DFT results

CLi$_6$S [No. 187], (0001)-plane biaxial strain: +1.5% by MACE-MPA-0 (machine-learned potential) -> average volume per atom 12.4 Å³ per atom
IrNiSi$_2$ [No. 4], at p = 12 GPa by GGA-PBEsol -> average volume per atom 11.7 Å³ per atom
O$_9$Pb$_3$TiZr$_2$ [No. 6], (010)-plane biaxial strain: +0.8% by MACE-MPA-0 (machine-learned potential) -> average volume per atom 14.8 Å³ per atom
TiSiO4 [Cmmm] by GGA-PBE -> average volume per atom 9.3 Å³ per atom
BrCl$_3$K$_4$ [No. 47], (010)-plane biaxial strain: -2.4% by LDA -> average volume per atom 24.4 Å³ per atom
BBi$_2$O$_6$Sc [No. 146] by PET-OMat-S (machine-learned potential) -> average volume per atom 14.4 Å³ per atom
alpha-Ga$_2$O$_3$ by MACE-MPA-0 (machine-learned potential) -> average volume per atom 10.0 Å³ per atom [experimental value: Ga2O3 (C2/m): volume 10.44 Å³/atom (273 K, diffraction)]
orthorhombic GeMgN$_2$ [No. 33] by GGA-PBE -> average volume per atom 12.1 Å³ per atom
Ba2PbAs2 [Cmc21] by GGA-PBEsol -> average volume per atom 32.8 Å³ per atom
O$_6$PbSnSr$_2$ [No. 225] by r²SCAN -> average volume per atom 14.3 Å³ per atom
GeO$_6$Si$_2$ [No. 5], uniaxial [001] strain of -0.8% by PW91 -> average volume per atom 12.9 Å³ per atom
anatase O$_2$Ti [No. 141] by vdW-DF -> average volume per atom 12.0 Å³ per atom [experimental value: volume 11.17 Å³/atom (diffraction)]
As$_4$Mo$_3$Ta [No. 187], uniaxial [0001] strain of +2% by optB88-vdW -> average volume per atom 17.1 Å³ per atom
CaO$_6$Ru$_2$Sr [No. 225] by MACE-MPA-0 (machine-learned potential) -> average volume per atom 12.4 Å³ per atom
ZnPbO2 [P4mm], -2% uniaxial strain along [100] by LDA -> average volume per atom 15.6 Å³ per atom
perovskite KMgF3 [Pm-3m] by r²SCAN -> average volume per atom 12.6 Å³ per atom [experimental value: volume 12.67 Å³/atom (diffraction)]
AgInLi$_4$Sn$_2$ [No. 166], uniaxial [11$\bar{2}$0] strain of -1.5% by GGA-PBE -> average volume per atom 18.6 Å³ per atom
NbS$_2$ [No. 166] by rev-vdW-DF2 -> average volume per atom 19.7 Å³ per atom
HfV2TiSi8 [Cm], -0.5% biaxial strain in the (001) plane by GGA-PBEsol -> average volume per atom 13.8 Å³ per atom
CdZnTe2 [P3m1] by GGA-PBEsol -> average volume per atom 31.0 Å³ per atom
CuPt-ordered AlAs$_2$Ga, at p = 1.5 GPa by GFN1-xTB (tight binding) -> average volume per atom 22.3 Å³ per atom
YCu [Pm-3m] by GGA-PBEsol -> average volume per atom 19.9 Å³ per atom
γ'-MoC [P63/mmc] by PET-MAD-S 1.6 (machine-learned potential) -> average volume per atom 10.4 Å³ per atom
CN$_4$Zr$_5$ [No. 12], (001)-plane biaxial strain: +1% by GGA-PBEsol -> average volume per atom 12.2 Å³ per atom